DFT results

Crystal & Space group & Theory & Calculated band gap with spin-orbit coupling [eV] & experiment \\
\hline
TaNb$_{4}$Mo$_{3}$ & P4/mmm & r2SCAN & 0.00 & - \\
LaScAu4Zn2 & R-3m & r2SCAN & 0.00 & - \\
Cu$_{6}$TaVS$_{8}$ & P-4m2 & HSE06 & 2.14 & - \\
Ag$_{5}$Si$_{2}$Te$_{7}$ & Cc & HSE06 & 0.00 & - \\
NbWIr$_{2}$ & Pmmm & r2SCAN & 0.00 & - \\
Pt2SbTe2 & P63/mmc & HSE06 & 0.00 & - \\
Y$_{3}$Pt$_{4}$Zn$_{2}$ & C2/m & r2SCAN & 0.00 & - \\
FeTa$_{4}$Se$_{4}$ & Pbam & r2SCAN+rVV10 & 0.00 & - \\
Ca$_{8}$Pt$_{2}$Bi & C2/m & r2SCAN & 0.00 & - \\
Y$_{5}$IrAg$_{4}$ & P4/mmm & r2SCAN & 0.00 & - \\
Nb2PtAu & Cmmm & r2SCAN & 0.00 & - \\
InTaS$_{2}$ & P-6m2 & HSE06 & 0.00 & - \\
TiIr & Cmcm & r2SCAN & 0.00 & TiIr (phase not stated): band gap = 0 eV (a metal, no gap) \\
PtBi$_{3}$ & P2$_{1}$/m & r2SCAN+rVV10 & 0.00 & - \\
AuRhSnS$_{3}$ & Cmcm & HSE06 & 0.00 & - \\
YHf$_{3}$Rh$_{4}$ & R-3m & r2SCAN & 0.00 & - \\
CaIr4Sb12 & Im-3 & r2SCAN & 0.00 & - \\
WNi$_{14}$Ge & P4/mmm & r2SCAN & 0.00 & - \\
La$_{2}$Pt$_{3}$CuSi$_{4}$ & P-4m2 & r2SCAN & 0.00 & - \\
LaRu$_{4}$Sb$_{12}$ & Im-3 & r2SCAN & 0.00 & band gap = 0 eV (a metal, no gap) \\
anti-Th3P4-type Gd$_{4}$Sb$_{3}$ & - & r2SCAN+rVV10 & 0.00 & band gap = 0 eV (anti-Th3P4 type (anti D7_3), metallic, no gap) \\
Pt2NiGe & Fmmm & HSE06 & 0.00 & - \\
Ba$_{2}$GaSn$_{3}$ & Pmm2 & r2SCAN & 0.00 & - \\
HgCd4Po5 & R3m & r2SCAN+rVV10 & 0.00 & - \\